Compound  Space group  Theory  Volume [Å³/atom]  experimental value
CdZnSn2O6  R3  GGA-PBEsol  12.1  -
trigonal Sr3Zr2NbO9  P-3m1  r²SCAN  13.9  -
monoclinic cadmium metavanadate  C2/m  SevenNet-0 (machine-learned potential)  14.7  volume 12.01 Å³/atom (diffraction)
YScTa2O8  C2  DFT-LDA  11.2  -
Al3GaAs4  Pm-3m  PET-OMat-S (machine-learned potential)  18.9  -
trigonal Al2Ni  P-3m1  GGA-PBEsol  13.5  -
rhombohedral Pb2HfZrO6  R3m  GGA-PBEsol  14.4  -
orthorhombic platinum monosilicide  Pnma  GGA-PBEsol  14.9  volume 14.79 Å³/atom (diffraction)
trigonal Y2InGa3N6  P31m  GGA-PBEsol  14.1  -
rhombohedral Sn2SeTe  R-3m  r²SCAN  29.7  -
tetragonal Sr2ZrSnO6  I4/m  r²SCAN  13.6  -
delta-Ni3Sb  -  GGA-PBEsol  12.4  volume 13.02 Å³/atom (diffraction)
tetragonal Ti2CN  P4/mmm  GGA-PBE  9.9  -
rhombohedral AlIr  R-3m  GGA-PBE  14.3  -
monoclinic Li2H2SeO5  P21  GGA-PBEsol  11.2  volume 11.30 Å³/atom (293 K, diffraction)
monoclinic H4MgCdO4  C2/m  vdW-DF-C09  8.7  -
orthorhombic KCNS  -  r²SCAN  21.0  volume 20.93 Å³/atom (diffraction)
In4GaAlAs2P4  Cm  PET-OMAD-S (machine-learned potential)  24.5  -
MnP-type nickel monosilicide  -  GGA-PBE  12.3  volume 12.09 Å³/atom (diffraction)
trigonal TiSn3O8  P3m1  MACE-MPA-0 (machine-learned potential)  28.7  -
2H-SiGe  -  GGA-PBE  22.1  -
triclinic ZrGe2Si3O12  P1  MACE-MPA-0+D3(BJ) (machine-learned potential)  13.5  -
trigonal Tl3As5O9  P31m  rev-vdW-DF2  19.5  -
monoclinic SnGeSe3S  Pm  optB88-vdW  24.3  -
tetragonal LaScGe  I4/mmm  r²SCAN  25.9  -
orthorhombic TiNiS2  Imm2  GGA-PBEsol  14.3  -
trigonal Cd2PI  P3m1  PET-OMAD-S+D3(BJ) (machine-learned potential)  29.4  -
alpha-HGaO2  -  MACE-MPA-0 (machine-learned potential)  8.5  volume 8.19 Å³/atom (diffraction)
orthorhombic GeSiO4  Pmn21  SevenNet-0+D3(BJ) (machine-learned potential)  8.7  -
cuprite (red copper oxide)  -  GGA-PBEsol  12.6  volume 12.97 Å³/atom (diffraction)
rhombohedral KLiTaNbO6  R3  GGA-PBE  13.0  -
trigonal NbTa2O6  P-3m1  GGA-PBE  10.4  -